Simulation summary

With DFT-LDA, we obtain for Sb2S3 (space group Pnma) a theoretical smallest direct gap of 1.087 eV. When it is measured, the smallest direct gap is 1.72 eV (single crystal, optical absorption).
With PBE0@PBE, we obtain for WMoSe4 (space group P-6m2) (+3.6% shear strain between [1-100] and [11-20]) a theoretical smallest direct gap of 2.640 eV. Experiment gives unstrained WMoSe4 (alloy, P63/mmc) a smallest direct gap of 1.6 eV (80 K, reflectance).
With HSE06@PBE, we obtain for Al8AsP3Sb4 (space group R3m) (+2% uniaxial strain parallel to [11-20]) a theoretical smallest direct gap of 0.889 eV.
Calculations on Li2BiNbO6 (space group R-3) with vdW-DF yield a theoretical smallest direct gap of 0.959 eV.
With HSEsol, we obtain for BaAg2Se2 (space group P-3m1) a theoretical smallest direct gap of 1.468 eV.
With r2SCAN meta-GGA, we obtain for rutile-type ZnF2 a theoretical smallest direct gap of 4.205 eV. Measurements on it find a band gap of 7.0 eV.
With GGA-PBEsol, we obtain for GeSi3O8 (space group C2) (+2.4% uniaxial strain along [010], other dimensions held) a theoretical smallest direct gap of 4.736 eV.
Calculations on In2GaAs3 (space group P3m1) (using the In2GaP3 cell parameters) with RPBE yield a theoretical smallest direct gap of 0.290 eV.